First-principles data

- Be2Si2P3As (space group Pm), P1-ordered, unlike-pair fraction 50%: PET-OMat-S+D3(BJ) (machine-learned potential) V/N 16.8 A^3/atom
- Sc4Ag2ZnAl (space group R-3m): r2SCAN+SOC DOS within ~0.2 eV of EF 0.726 states/eV per atom
- TaCo (space group P4/nmm): r2SCAN+rVV10 (remark: doubtful: it includes the strain energy of another functional's geometry) ΔEf -0.08 eV atom⁻¹
- La3Fe2Sn7 (space group Cmmm): r²SCAN (remark: doubtful: it includes the strain energy of another functional's geometry) ΔEf -0.46 eV atom⁻¹
- MgScAlTe4 (space group I-4), +0.5% uniaxial strain along [110]: LDA calculated lowest direct bandgap 1.562 eV
- Sc6C3N2 (space group R-3m): HSE V/N 15.3 A^3/atom
- TaMo2S3Se3 (space group Cm), (001) in-plane biaxial strain of +1.5%: v2-sregTM calculated electronic band gap 0.00 eV
- BaSrAgAs (space group F-43m): r²SCAN harmonic mean of the directional hole effective masses 0.227 m₀, median of the energy distribution of optical transitions 1.244 eV
- Y2S3 (yttrium sulfide) (space group P-3m1): SevenNet-0 (machine-learned potential) Hill-averaged shear modulus GH 17.97 GPa, isotropic Young's modulus in the Voigt–Reuss–Hill (VRH) scheme 49.45 GPa, c11 104.3 GPa, c12 66.85 GPa, c13 63.69 GPa, c33 60.63 GPa
- Mn2FePb3 (space group Cmmm): GGA-PBEsol calculated electronic band gap 0.00 eV
- Cu2AlBO4 (space group I-4): GGA-PBEsol ΔEf -1.72 eV atom⁻¹
- MoCo5 (space group Cmmm): r²SCAN V/N 11.3 A^3/atom
- Co4PdFe (space group Cm): MACE-MPA-0 (machine-learned potential) (remark: without LO-TO splitting) ω_max(Γ) 226 cm^-1
- HfZr2CrC4 (space group P-1), ordered C2/m structure: r²SCAN DOS within ~0.4 eV of EF 0.274 states/eV per atom, spin polarization near the Fermi level 54.94 %, maximum local spin moment 2.168 μ_B
- ZrTaSn2S8 (space group P2/m), (100) in-plane biaxial strain of +1.2%: rev-vdW-DF2 DOS within ~0.4 eV of EF 0.233 states/eV per atom, E(ε) − E(0) 1.339 meV/atom, mean in-plane stress (negative in compression) 0.851 GPa
- Nb2Os3Sn2 (space group R3m), uniaxial strain ε = -2% along [0001]: rSCAN (remark: doubtful: the gap is so narrow that the bands may be crossed or inverted) calculated electronic band gap 0.14 eV
- NpAl3 (space group Pm-3m): SCAN+rVV10 (remark: not the ground state) DOS within ~0.2 eV of EF 2.073 states/eV per atom, mean Fermi speed 1.251 10⁵ m/s, spin polarization near the Fermi level 77.93 %, maximum local spin moment 3.808 μ_B [lab value: ordered moment = 1.3 μB (for Np, roughly, at a low temperature, by neutron diffraction and Mössbauer spectroscopy, on a polycrystal)]
- orthopyroxene magnesium metagermanate, (001) in-plane biaxial strain of -2.25%: LDA harmonic mean of the directional hole effective masses 6.261 m₀
- NbMnNiAl (space group F-43m): HSE (remark: doubtful: a missing or small moment may come from starting with too little spin, or none) V/N 13.1 A^3/atom
- PbZn2SnSe4 (space group Pmmm), at the lattice parameters of PbZn2SnS4: HSE calculated electronic band gap 0.00 eV
- Ti3Sb (space group Pm-3n): PET-MAD-S 1.6 (machine-learned potential) ΔEf -0.46 eV atom⁻¹
- Ti6NiAl (space group Pm-3): r2SCAN+rVV10 ΔEf -0.20 eV atom⁻¹
- HfCoGe (space group Pnma), (001) in-plane biaxial strain of -2.4%: MACE-MPA-0 (machine-learned potential) E(ε) − E(0) 12.85 meV/atom, mean in-plane stress (negative in compression) -5.336 GPa
- MoWIr4In2 (space group P4/mmm): PET-OMat-S (machine-learned potential) Hill-averaged shear modulus GH 88.28 GPa, isotropic Young's modulus in the Voigt–Reuss–Hill (VRH) scheme 234.5 GPa, c11 346.0 GPa, c12 188.0 GPa, c13 167.0 GPa, c33 317.0 GPa
- NiNb2Se6 (space group C2/m): r2SCAN+rVV10 lattice constant a 12.60 Å, b lattice parameter 3.398 Å, unit-cell edge length c 10.39 Å, crystal density 6.084 g/cc, ⟨dNN⟩ 2.448 Å, lattice parameter β (conventional cell) 118.2 degrees
- Fe3Pt4Al (space group Pmmm): LDA (remark: without LO-TO splitting) ω_max(Γ) 275 cm^-1
- Ba5MgTe5S (space group Cm): r²SCAN (remark: doubtful) conduction-band effective mass 0.43 m₀
- Mg4Zn3O7 (space group R-3m): r²SCAN lattice constant a 2.993 Å, unit-cell edge length c 51.26 Å, crystal density 5.076 g/cc, ⟨dNN⟩ 2.106 Å, min. O–1NN distance 2.093 Å, largest O–ligand distance in the first coordination shell 2.139 Å
- NbSTe (space group Imma): MACE-MPA-0 (machine-learned potential) ΔEf -0.33 eV atom⁻¹
- Ti2CrRu (space group Fm-3m): LDA magnetic moment 0.00 μB per atom
- Ti6IrGa2 (space group P-62m): GGA-PBEsol DOS within ~0.2 eV of EF 1.134 states/eV per atom
- Pd5PbSb (space group P4/mmm): r²SCAN DOS within ~0.2 eV of EF 0.445 states/eV per atom